| compound | symmetry | system | theory | remark | V/N [Å3/atom] | lab value |
|---|---|---|---|---|---|---|
| 14H-SiC | P3m1, no. 156 | -0.75% biaxial strain in the (10-10) plane | GFN1-xTB (tight binding) | - | 11.2 | unstrained SiC (P3m1): volume 10.35 Å³/atom (diffraction) |
| InBN2 | P3m1, no. 156 | - | DFT-PBE | - | 10.7 | - |
| GeC | Cm, no. 8 | -1.2% uniaxial strain along [010] | GFN1-xTB (tight binding) | - | 12.6 | - |
| PdCuNi2Co2 | P3m1, no. 156 | +2% uniaxial strain along [0001] | DFT-PBE | - | 12.1 | - |
| Y3GaO6 | R3 | - | SevenNet-0 (machine-learned potential) | - | 13.6 | - |
| Hf3CN2 | C2/m, no. 12 | - | SevenNet-0 (machine-learned potential) | - | 12.0 | - |
| ordered Zr0.75Ti0.25N | R-3m, no. 166 | - | DFT-PBEsol | - | 11.2 | - |
| MnP-type FeP | - | -1% biaxial strain in the (010) plane | DFT-PBE | - | 11.2 | unstrained FeP (Pnma): volume 11.80 Å³/atom (diffraction) |
| ordered Ba0.5Sr0.5ZrO3 | Amm2, no. 38 | - | rigid-ion Morse (force field) | doubtful | 14.6 | - |
| alpha-Zr | P6_3/mmc, no. 194 | - | DFT-PBE | - | 23.3 | volume 23.28 Å³/atom (diffraction) |
| ordered Sc0.5Ga0.5N | P4/mmm, no. 123 | - | PET-OMAD-S (machine-learned potential) | - | 10.4 | - |
| Au3Y3Sb4 | I-43d, no. 220 | +1.2% biaxial strain in the (001) plane | DFT-PBEsol | - | 23.8 | unstrained Au3Y3Sb4 (I-43d): volume 23.66 Å³/atom (diffraction) |
| InAl2N3 | Cm | -1.2% biaxial strain in the (010) plane | DFT-PBE | - | 12.1 | - |
| FeO | Fm-3m, no. 225 | +0.8% biaxial strain in the (111) plane | DFT-r2SCAN | - | 9.8 | unstrained FeO (Fm-3m): volume 10.12 Å³/atom (298 K, diffraction) |
| AlYS3 | R-3c, no. 167 | at 2.5 GPa | DFT (LDA) | - | 18.0 | - |
| Sn2Si4CGe5 | Cm, no. 8 | at 2 GPa | DFT-r2SCAN | - | 20.9 | - |